Calculated properties

r2SCAN meta-GGA gives Ga16Os6Lu6Si (Fm-3m) a density of 11.09 g/cm³, a cohesive energy of 4.80 eV/atom and a states at Fermi level of 0.408 per eV per atom. r2SCAN+D4 predicts that YbGe2As2 (R-3m) has a formation energy of -0.48 eV/atom. r2SCAN meta-GGA gives Ba2NaKB12Se2 (I-4m2) a net magnetic moment of 0.00 μB/atom. the study of a defect (r2SCAN, against HSE06's band edges, with one trapped carrier's self-interaction removed) gives a nitrogen-on-oxygen substitution in Zr2Sm2O5SeS (C2/m) a defect's formation energy in mid-gap, under the growth that favours it of 0.59 eV. the study of doping limits (r2SCAN+rVV10, against HSE06's band edges) predicts that In4SbAsP2 (C2) has a n-type doping limit below the conduction-band bottom of -0.89 eV and a p-type doping limit above the valence-band top of -0.44 eV. DFT-LDA gives GaNi16Si31 (I-43m) a bulk modulus of 166 GPa. r2SCAN meta-GGA gives LiMg7Hg23BS32 (Cm) (elements: Hg and Li) an energy of the cheapest swap of Hg and Li of -0.01 eV. r2SCAN meta-GGA gives ZnSrSi (I4_1md) a density of 4.25 g/cm³, an energy above competing phases of 82 meV/atom, a cohesive energy of 3.08 eV/atom and a states at Fermi level of 0.38 per eV per atom. Measurements on ZnSrSi (Ni2In type, P63/mmc) find a density of 4.13 g/cm³ (direct density measurement). r2SCAN meta-GGA predicts that Ru4Zr3ScTe4 (P-43m) has a shear modulus of 54 GPa and a Young's modulus of 144 GPa. r2SCAN meta-GGA gives Mo2NbC2O2 (P-3m1) a theoretical band gap of 0.00 eV. r2SCAN+rVV10 gives SrRb4Cl6 (R-3c) a bulk modulus of 17 GPa. r2SCAN+rVV10 predicts that the AlBe2AgO4 (10-10) surface (P-3m1) has an ionization energy of 5.14 eV. r2SCAN+rVV10 predicts that PdSnTe3 (Pnma) has a bulk modulus of 35 GPa. r2SCAN+rVV10 predicts that HgSe (P1) has a volume of 29.2 Å³/atom. In the lab, HgSe (F-43m) shows a volume of 27.98 Å³/atom (diffraction). r2SCAN+rVV10 gives the Sr3B2N4 (1 1 0) surface (Pm-3m) a surface energy of 1.19 J/m2. r2SCAN+rVV10 gives Al2CdS4 (I-42m) a volume of 22.0 Å³/atom. Experimentally, Al2CdS4 (I-4) has a volume of 22.82 Å³/atom (diffraction).